First-principles data

compound & space group & system & method & remark & calculated lowest direct bandgap [eV] & expt. \\
\hline
Cd3ZnSe2Te2 & Cm & -1% uniaxial strain along [001] & DFT-LDA & - & 0.440 & - \\
MgZn3O4 & P-4m2, tetragonal & +4.5% uniaxial strain along [110] & PBE0+D3(BJ) & - & 3.569 & MgZn3O4 (alloy, P63mc): band gap 3.83 eV (film, optical absorption) \\
14H-SiC & P3m1 & +3% biaxial strain in the (0001) plane, other dimensions held & PBE0@PBE & - & 4.552 & unstrained SiC (cubic, F-43m): smallest direct gap 6.0 eV (300 K) \\
SnGe2SiO8 & Cmm2 & +2% biaxial strain in the (001) plane & HSE06@PBE & - & 3.020 & - \\
Be3CdO4 & Pm, monoclinic & -1.5% biaxial strain in the (001) plane & HSE06@PBE & - & 3.293 & - \\
Rb2NiTe2 & Immm & -2% uniaxial strain along [010] & PBE0 & - & 2.678 & - \\
tetragonal LiInO2 & - & -3.6% biaxial strain in the (001) plane & HSE06@PBE & - & 4.159 & - \\
La3YO6 & Cm & - & hybrid DFT (HSE06) & - & 5.520 & - \\
HfZr3O8 & Pmm2 & +4.5% shear strain between [100] and [010] & DFT (PBE) & - & 4.004 & - \\
MgZn2O3 & P3m1 & +3% biaxial strain in the (0001) plane & DFT (PBE) & - & 1.239 & MgZn2O3 (alloy, P63mc): band gap 3.99 eV (film, optical transmission) \\
LaYAl2O6 & R32, rhombohedral & - & WC & - & 4.560 & - \\
Cd5S3Se2 & Cm & +3% biaxial strain in the (001) plane, other dimensions held & DFT (r2SCAN) & - & 1.064 & - \\
HgCd2SeTe2 & P3m1, trigonal & - & hybrid DFT (HSE06) & - & 0.249 & - \\
GaAlSb2 & P3m1, trigonal & - & PW91 & doubtful: the gap is so narrow that the bands may be crossed or inverted & 0.067 & - \\
Si2N2O & Cmc21, orthorhombic & +3% biaxial strain in the (100) plane & PBE+D3 & - & 4.682 & - \\
In8Te2Se3S3 & Pm, monoclinic & - & PBE+D3(BJ) & - & 0.451 & - \\